{"compound": "MnFeZn₄", "space_group": "Immm", "method": "HSE12", "electronic density of states near the Fermi level (within about 0.2 eV) [states/eV per atom]": 0.207, "spin polarisation near the Fermi level [%]": -19.34, "maximum spin magnetic moment on a single atom [μB]": 4.323}
{"compound": "Rb₄HfTe₄", "space_group": "I-42m", "method": "SevenNet-0+D3(BJ) (machine-learned potential)", "remark": "without LO-TO splitting", "highest optical phonon frequency at Γ [cm^-1]": 145}
{"compound": "Hf₃Ta₃In₂", "space_group": "I4mm", "method": "r2SCAN meta-GGA", "B_0 [GPa]": 133}
{"compound": "Ca₄Zr₃O₁₀", "space_group": "I4/mmm", "system": "at p = 2 GPa", "method": "HSE06 hybrid DFT", "a-axis lattice constant [Å]": 4.086, "unit-cell edge length c [Å]": 28.21, "ρ [g/cc]": 4.188, "mean nearest-neighbour distance [Å]": 2.151, "minimum first-shell coordination distance d_min of O [Å]": 2.033, "d_max from O to its first coordination shell [Å]": 2.170}
{"compound": "WVSi3C5", "space_group": "P3m1", "method": "PET-OMat-S (machine-learned potential)", "C44 [GPa]": 68.31, "Voigt-Reuss-Hill Poisson ratio ν_VRH": 0.295, "longitudinal wave velocity of the polycrystalline aggregate [km s⁻¹]": 7.724, "transverse acoustic velocity v_T in polycrystalline form [km s⁻¹]": 4.162, "Debye temperature from elastic constants [K]": 618.2}
{"compound": "TiO2-II", "space_group": "Pbcn", "method": "DFT (PBEsol)", "G_Hill [GPa]": 88.33, "VRH-averaged elastic modulus E [GPa]": 234.0, "Voigt-Reuss-Hill Poisson ratio ν_VRH": 0.325, "longitudinal wave velocity of the polycrystalline aggregate [km s⁻¹]": 8.845, "transverse acoustic velocity v_T in polycrystalline form [km s⁻¹]": 4.507, "lab value": "TiO2 (phase not stated): Young's modulus = 290 GPa (ceramic); TiO2 (rutile, P42/mnm): shear modulus = 113.1 GPa, Poisson's ratio = 0.27, longitudinal speed of sound = 9.21 km/s, transverse speed of sound = 5.076 km/s (single crystal, 298 K, Hill average from single-crystal constants, Brillouin scattering)"}
{"compound": "TiZnAl", "space_group": "P6₃/mmc", "method": "r2SCAN meta-GGA", "E_form [eV/atom]": -0.37}
{"compound": "ordered Zr₀.₅Ti₂.₅GaO", "space_group": "Amm2", "method": "DFT (PBEsol)", "atomic volume [Å³/atom]": 13.7}
{"compound": "CdAu₅P", "space_group": "P4/mmm", "method": "DFT (PBEsol)", "electronic density of states near the Fermi level (within about 0.2 eV) [states/eV per atom]": 0.359}
{"compound": "LaVSe4", "space_group": "I41/a", "method": "optPBE-vdW", "Debye temperature from elastic constants [K]": 175.2}
{"compound": "Mg₂PbSe₂Te", "space_group": "Cmc2₁", "method": "PET-MAD-S 1.6 (machine-learned potential)", "remark": "doubtful: it relaxed to a cell whose proportions differ from the given one's by over 8%", "G_Hill [GPa]": 8.08, "VRH-averaged elastic modulus E [GPa]": 22.32, "Voigt-Reuss-Hill Poisson ratio ν_VRH": 0.381, "longitudinal wave velocity of the polycrystalline aggregate [km s⁻¹]": 2.971, "transverse acoustic velocity v_T in polycrystalline form [km s⁻¹]": 1.304, "Debye temperature from elastic constants [K]": 138.8}
{"compound": "C4H9NO2S", "space_group": "P-1", "method": "evGW@r²SCAN", "calculated band gap [eV]": 8.64}
{"compound": "SrGaSiH", "space_group": "P3m1", "system": "+1.2% biaxial strain parallel to (10-10)", "method": "MS2", "atomic volume [Å³/atom]": 19.2, "lab value": "unstrained SrGaSiH (P3m1): volume = 19.00 Å³/atom (diffraction)"}
{"compound": "Ba₂LiAg₃Sn₄", "space_group": "P-4m2", "method": "BEEF-vdW", "E_form [eV/atom]": -0.39}
{"compound": "TiSiGe", "space_group": "Fdd2", "system": "+3% uniaxial strain along [100]", "method": "MACE-MPA-0 (machine-learned potential)", "E_strained − E_unstrained [meV per atom]": 8.560, "longitudinal stress in uniaxial tension (+) or compression (−) [GPa]": 5.797}
{"compound": "Ba₂FeH₆", "space_group": "Fm-3m", "method": "PET-OMat-S (machine-learned potential)", "B_0 [GPa]": 41}
{"compound": "CdHgSSe", "space_group": "P3m1", "system": "-2.4% biaxial strain in the (0001) plane, other dimensions held", "method": "MACE-MPA-0 (machine-learned potential)", "E_strained − E_unstrained [meV per atom]": 10.59, "mean in-plane stress σ_∥ (positive = tensile) [GPa]": -2.604}
{"compound": "ordered Cd₀.₂₅Hg₀.₂₅Zn₀.₅S", "space_group": "Ama2", "method": "HSE06 hybrid DFT", "E_form [eV/atom]": -0.69}
{"compound": "HfNAt", "space_group": "Pmmn", "method": "HSE06+D3(BJ)", "electron effective mass [m0]": 0.39}
{"compound": "bct elemental tin", "space_group": "I4/mmm", "method": "r2SCAN meta-GGA", "C13 [GPa]": 49.61, "C33 [GPa]": 47.44, "C44 [GPa]": 18.38, "Voigt-Reuss-Hill Poisson ratio ν_VRH": 0.442, "longitudinal wave velocity of the polycrystalline aggregate [km s⁻¹]": 2.799, "transverse acoustic velocity v_T in polycrystalline form [km s⁻¹]": 0.902, "lab value": "Sn (I41/amd): transverse speed of sound = 1670 m/s, or 1.67 km/s (298 K, rolled); Sn (phase not stated): longitudinal speed of sound = 3.32 km/s (plate (bulk) velocity); Sn (tetragonal, I41/amd): Poisson's ratio = 0.33 (298 K)"}
{"compound": "Sr₂Co₃O₅", "space_group": "Immm", "method": "DFT (PBEsol)", "atomic volume [Å³/atom]": 11.9}
{"compound": "ZnP₂ (zinc diphosphide)", "space_group": "R3m", "system": "+0.5% biaxial strain parallel to (11-20)", "method": "BEEF-vdW", "electronic density of states near the Fermi level (within about 0.2 eV) [states/eV per atom]": 0.354, "average Fermi velocity [10⁵ m/s]": 8.686}
{"compound": "Ta3V4", "space_group": "I4/mmm", "method": "HSE06 hybrid DFT", "atomic volume [Å³/atom]": 15.3}
{"compound": "BiSbSeTe2", "space_group": "R3m", "method": "PET-OMat-S+D3(BJ) (machine-learned potential)", "atomic volume [Å³/atom]": 30.9}